First-principles data

LDA predicts that Pb2CdSnS4 [Pmm2] (remark: doubtful: it includes the strain energy of another functional's geometry) has a formation energy of -0.5 eV/atom.

r²SCAN gives Pt3Ni2CuAl6 [Cmmm] (-2.25% biaxial strain in the (001) plane, other dimensions held) an average nearest-neighbor distance of 2.545 Å, a minimum first-shell distance around Ni of 2.530 Å and a longest Ni bond length in the first coordination shell of 3.174 Å.

Experimentally, unstrained TiAg (P4/mmm) has a volume of 17.17 Å³/atom (diffraction). r²SCAN predicts that B11 TiAg [P4/nmm] (+1.6% uniaxial strain along [110]) has a volume of 17 Å³ per atom.

DD-r2SCANH gives C₁₆F₈I₂ [P2₁/c] (at a pressure of 6 GPa) a computed minimum direct band gap of 3.392 eV.

GGA-PBEsol gives Mn2Fe3Tl4 [P-3m1] (at 12 GPa) a total magnetic moment per atom of 1.4 Bohr magnetons per atom.

DD-RSH-CAM predicts that BrF₂Na [R3̄m] (biaxial ε_∥ = -2.4%, (0001) plane) has an optical absorption threshold at 10 per micron of 9.370 eV, a reflectance R at λ = 589 nm of 3.962 %, a real refractive index (589 nm) of 1.497, an extinction coefficient at 589 nm of 0.000, a real refractive index (193 nm) of 1.621 and an extinction coefficient at 193 nm of 0.001.

PET-OMat-S (machine-learned potential) predicts that LuNiPt₂ [P4/mmm] has an elastic constant C44 of 93.23 GPa, a ν (Hill average) of 0.303, a longitudinal acoustic velocity (polycrystalline average) of 4.037 km/s, a transverse wave speed c_T in a polycrystalline solid of 2.146 km/s and a Debye temperature (elastic) of 283.7 K.

HSE predicts that AlNbNi₄ [F4̄3m] (remark: without LO-TO splitting) has a top zone-centre optical mode of 419 cm-1.